First-principles data

| compound | space group | system | method | calculated bandgap energy [eV] | experiment |
|---|---|---|---|---|---|
| tungsten rhenium oxide WReO6 | No. 123 | +3% strain applied along the [001] axis | AM05 | 0.00 | - |
| β-TaNO | No. 14 | -0.75% strain applied along the [100] axis | HSE06@PBE | 3.26 | unstrained TaNO (P21/c): band gap 2.5 eV |
| potassium cadmium chloride K6CdCl8 | No. 225 | - | HSE06@PBE | 5.37 | - |
| ordered Hf0.5Zr0.5O2 | No. 115 | - | HSE06 | 5.95 | - |
| tantalum vanadium selenide TaVSe5 | No. 107 | - | PBE+U | 0.00 | - |
| cubic perovskite lead metastannate | - | - | HSE06 | 2.60 | PbSnO3 (Fd-3m): band gap 2.8 eV (powder, UV-vis diffuse reflectance) |
| Nb-Co-Al compound NbCoAl2 | No. 119 | - | r²SCAN | 0.00 | - |
| iron palladium | No. 166 | -1% biaxial strain parallel to (0001) | GGA-PBE | 0.00 | - |
| ordered Hf0.25Ti0.75O2 | No. 10 | -1% biaxial strain parallel to (001) | LAK | 2.59 | - |
| titanium niobium carbide TiNbC2 | No. 186 | - | LDA | 0.00 | - |
| Y2O3 | R-3c | on the lattice of In2O3 | HSE06@PBE | 6.39 | unstrained Y2O3 (Ia-3): band gap 5.6 eV (approximate value) |
| zirconium niobium nitride ZrNb2N3 | No. 71 | -1% biaxial strain parallel to (001) | r²SCAN | 0.00 | - |
| ordered InSe0.25S0.75 | No. 6 | - | LDA | 0.48 | - |
| lithium vanadium niobium oxide Li2VNbO6 | No. 146 | keeping the Li2TaNbO6 lattice | GGA-PBE | 2.56 | - |
| potassium magnesium arsenide KMgAs | No. 129 | +3% biaxial strain parallel to (100) | LDA | 0.64 | - |
| ordered MgS0.5Se0.5 | No. 115 | +1% biaxial strain parallel to (001) | GW (G0W0 from LDA) | 4.09 | - |
| Cu3GeO4 | No. 12 | keeping the Sn3GeO4 lattice | r²SCAN+rVV10 | 0.00 | - |
| rubidium potassium copper bromide RbKCuBr4 | No. 119 | - | HSE06 | 1.82 | - |
| ordered Mg0.5Cd0.5Se | No. 160 | - | GGA-PBEsol | 1.24 | - |
| ordered Mg0.75Cd0.25O | No. 8 | - | HSE06@PBE | 2.84 | - |
| Rb2Cu2SeTe | P4mm | - | r²SCAN | 0.82 | - |
| sulvanite-type copper tantalum sulfide | - | - | HSE06 | 2.98 | band gap 2.75 eV (powder, optical measurement) |
| WN2 | Fd-3m | +3% uniaxial strain along [001] | GGA-PBE | 0.66 | - |
| magnesium metastannate | No. 148 | R-3 chemical order, 38% hetero-pairs | r²SCAN | 2.21 | MgSnO3 (phase not stated): optical gap 3.38 eV (film, direct allowed, spray-deposited from 1:1 Mg:Sn solution, annealed at 500 C, Tauc plot) |
| PtSnS2Se2 | - | 2D form, isotropic in-plane strain of +1.6% | optB88-vdW | 0.83 | - |
| ordered Sn0.2Si0.8C | No. 156 | 1.5 GPa | GW (G0W0 from PBE) | 1.30 | - |
| Cd2SSe | P3m1 | - | GGA-PBEsol | 0.67 | - |
| HfAsI | P3m1 | +1% biaxial strain in the (0001) plane | GLLB-SC | 1.98 | - |
| zinc-blende copper(I) chloride | - | -1.5% biaxial strain parallel to (110) | PBE+D3(BJ) | 0.60 | unstrained CuCl (zincblende, F-43m): band gap 3.4 eV |
| sodium sulfide | No. 194 | - | HSE06@PBE | 2.65 | - |
| PZT 50/50 | No. 99 | - | HSE06 | 3.68 | - |
| In2Ba3O3Se3 | No. 44 | - | PBEsol0 | 1.81 | - |